Compound, Symmetry, System, Functional, V/N [Å³/atom], measured
rocksalt YS, -, at 1.5 GPa, PET-OMAD-S (machine-learned potential), 20.0, YS (Fm-3m) at ambient pressure: volume 20.65 Å³/atom (diffraction)
Al₃BN₂P₂, #115, +2.4% strain applied along the [001] axis, PBEsol, 13.0, -
TiSiC₂, #160, +1% strain applied along the [11̄00] axis, PET-OMat-S (machine-learned potential), 12.0, -
CaF₂, #225, +1.5% equibiaxial strain in (001), PBEsol, 13.6, unstrained CaF2 (Fm-3m): volume 13.58 Å³/atom (diffraction)
ordered Si₀.₅Ge₀.₂₅Sn₀.₂₅, #25, -, GFN1-xTB (tight binding), 24.7, -
C40 TaSi₂, #180, -, PET-OMAD-S (machine-learned potential), 14.3, volume 14.47 Å³/atom (diffraction)
CuS, #194, -, LDA, 13.9, "CuS (Cmcm): volume 16.71 Å³/atom (8 K, diffraction)"
AlTa₃, #194, -, r2SCAN, 17.6, -
Al₂GaP₂As, #156, +1% equibiaxial strain in (0001), LDA, 21.0, -
AlCuTi, #156, -, PBE, 15.0, -
cristobalite-type BPO₄, -, +1% equibiaxial strain in (100), PBEsol, 10.9, unstrained BPO4 (I-4): volume 10.38 Å³/atom (diffraction)
zinc-blende HgSe, F-43m, -, PBE, 30.7, volume 28.07 Å³/atom (diffraction)